Simulation summary

Crystal  Symmetry  Case  Functional  Remark  Result  measured
SnGe₂O₆  #5  +2% biaxial strain parallel to (010), zero out-of-plane strain  PBE0@PBE  -  calculated energy gap 5.08 eV  -
V₄Sr₂Ba₃O₁₅  #164  -  r2SCAN  -  magnetization M 0.00 μB per atom  -
Hf₄CN₃  #65  biaxial ε∥ = +3%, (100) plane  PET-OMAD-S (machine-learned potential)  -  cell volume per atom 12.1 Å³/atom  -
ordered W₀.₅Mo₀.₅Te₂  #51  -  rVV10  without LO-TO splitting  highest phonon wavenumber at q = 0 (without LO–TO splitting) 265 1/cm  -
anatase-type zirconia  #141  uniaxial [001] strain of -2.25%, laterally clamped  rigid-ion Morse (force field)  -  strain energy Es 5.169 meV atom⁻¹; σ_uniaxial (tensile > 0) -5.194 GPa  -
cubic PbTiO3  Pm-3m  -  SevenNet-l3i5 (machine-learned potential)  -  cell volume per atom 12.5 Å³/atom  PbTiO3 (P4mm): volume 12.67 Å³/atom (158 K, diffraction)
ZrSnO4  Cmmm  -  PBE  -  cell volume per atom 12.8 Å³/atom  -
YSc₇N₈  #65  -  PET-OMAD-S (machine-learned potential)  -  cell volume per atom 11.6 Å³/atom  -
MoNaSO  #160  -  PBE  -  density of states within about 0.2 eV of the Fermi energy 0.416 states/eV per atom; mean magnitude of the group velocity on the Fermi surface 4.463 10⁵ m/s  -
AuInSeTe  R3m  +2.4% uniaxial strain along [0001]  PBE  -  lattice parameter a 4.531 Å; length of lattice vector c 22.21 Å; calculated density 6.537 g/cm3; mean nearest-neighbor separation 2.711 Å; shortest center-to-vertex distance in the Au coordination polyhedron 2.638 Å; maximum first-shell Au–neighbour separation r_max 2.638 Å  -
calcium nitride chloride (Ca₂NCl)  #164  -  LDA  -  cell volume per atom 17.9 Å³/atom  -
TiHfPb₂O₆  #123  -  HSE06  -  calculated energy gap 2.87 eV  -
Hf₂SrPbO₆  #121  -  PBE  -  minimum optical phonon frequency ω_min at the Γ point (imaginary modes negative) -84.98 1/cm  -
TiMo₄N₅  #166  -  TPSS  -  density of states within about 0.2 eV of the Fermi energy 0.598 states/eV per atom  -
Ru₂Pb₂N₃F₃  #42  -  PBE  -  formation enthalpy -0.54 eV per atom  -
CaF2-type nickel disilicide  -  -  r2SCAN  -  bulk modulus 163 GPa  -
TaMnCoAl  F-43m  +1.5% uniaxial strain along [110]  MACE-MPA-0 (machine-learned potential)  -  cell volume per atom 13.2 Å³/atom  -
AlY₂N₃  #71  -  PET-MAD-S 1.6 (machine-learned potential)  -  cell volume per atom 12.7 Å³/atom  -
AlGa₄InP₆  #146  -  GFN1-xTB (tight binding)  -  elastic stiffness coefficient c44 29.50 GPa; Hill-averaged Poisson ratio 0.282; Vickers hardness predicted by an empirical model 5.503 GPa; longitudinal wave velocity of the polycrystalline aggregate 5.695 km/s; transverse wave speed cT in a polycrystalline solid 3.139 km/s; Debye characteristic temperature from elastic data 367.9 K  -
WTaSi₂C₄  #156  biaxial ε∥ = -2.4%, (0001) plane  PET-OMat-S (machine-learned potential)  -  strain energy Es 16.03 meV atom⁻¹; direction-averaged in-plane stress σip (positive for tension) -8.971 GPa  -
TiZrHf₂O₈  #111  biaxial ε∥ = -1.5%, (001) plane  PET-OMAD-S (machine-learned potential)  -  strain energy Es 6.458 meV atom⁻¹; direction-averaged in-plane stress σip (positive for tension) -6.799 GPa  -
WMo6  Fmmm  +1.5% biaxial strain in the (001) plane  EAM (force field)  -  cell volume per atom 16.0 Å³/atom  -
Ti₂CN  #123  uniaxial [100] strain of +1.6%, laterally clamped  PET-MAD-S 1.6 (machine-learned potential)  without LO-TO splitting  highest phonon wavenumber at q = 0 (without LO–TO splitting) 573 1/cm  -
Zr₄HfC₂N₃  #8  -  PET-MAD-S 1.6 (machine-learned potential)  -  formation enthalpy -1.68 eV per atom  -